With GLLB-SC, we obtain for rhombohedral GaAlO₃ (R3c) (-1.6% biaxial strain parallel to (0001)) a calculated E_gap of 6.31 eV. In the lab, GaAlO3 (alloy, R-3c) shows a band gap of 6.45 eV (film, XPS energy-loss onset).
With HSE06@PBE, we obtain for tetragonal WO₃ (P4/ncc) a calculated E_gap of 2.75 eV. Measurements on WO3 (P21/c) find a band gap of 2.8 eV (approximate).
Calculations on orthorhombic MgZn₂Se₃ (Imm2) (+4.5% uniaxial strain parallel to [001]) with r²SCAN yield a calculated E_gap of 2.16 eV.
With PBE+rVV10L, we obtain for TaNb3S8 (P3m1) a calculated E_gap of 0.00 eV.
Calculations on orthorhombic YBa₂Cu₃O₇ (Pmmm) with PW91 yield a calculated E_gap of 0.00 eV.
Calculations on trigonal ordered Cd₀.₅Zn₀.₅S₀.₅Se₀.₅ (P3m1) with HSE06@PBE yield a calculated E_gap of 1.55 eV. When Cd0.5Zn0.5S0.5Se0.5 (wurtzite, P63mc) is measured, the band gap is 2.45 eV (film, 300 K, optical transmission).
With PBEsol, we obtain for In2Al3NP4 (R3m) (at 6 GPa) a calculated E_gap of 0.00 eV.
With PBEsol, we obtain for cubic Cu₄OS (P4̄3m) a calculated E_gap of 1.14 eV.
With r2SCAN+rVV10, we obtain for Pb2TeSe (Pmc21) (on the lattice of Sn2TeSe) a calculated E_gap of 0.17 eV. Experimentally, unstrained PbSe0.5Te0.5 (alloy, Fm-3m) has a band gap of 0.3 eV (300 K, optical gap).
With AM05, we obtain for TiNbN2 (P2/m) a calculated E_gap of 0.00 eV.
Calculations on Mg3ZnO4 (R-3m) (-2.25% biaxial strain in the (10-10) plane, other dimensions held) with PBEsol yield a calculated E_gap of 3.59 eV.
With PW91, we obtain for tetragonal MnPd₂Sb (P4/mmm) (↑↓↑↓ spin stacking of (100) planes) a calculated E_gap of 0.00 eV.
With LDA, we obtain for monoclinic NbMoSe₄ (Cm) a calculated E_gap of 0.00 eV.
Calculations on a sheet of Hf4SSeTe6 with LDA yield a calculated E_gap of 0.00 eV.
Calculations on orthorhombic ordered Ge₀.₅Sn₀.₅O₂ (Cmmm) with HSE03 yield a calculated E_gap of 2.15 eV.
Calculations on InGaPAs (Cm) with HSE06@PBE yield a calculated E_gap of 0.78 eV.